Calculated properties

- monoclinic Y4N2Se2S (C2/m), temperature: 600 K: r²SCAN frequency below which heat is carried in 100 nm grains (50%) 79 cm-1, frequency below which heat is carried in 100 nm grains (90%) 221 cm-1
- marcasite FeS2 (Pnnm), temperature: 300 K: r²SCAN lattice thermal conductivity (a) 48 W/(m K), lattice thermal conductivity (b) 51 W/(m K), lattice thermal conductivity (c) 75 W/(m K); vs experimental value: FeS2 (Pa-3): thermal conductivity = 47.8 W/(m K) (single crystal, 295 K); FeS2 (pyrite, Pa-3): thermal conductivity = 38.9 W/(m K) (single crystal, 295 K)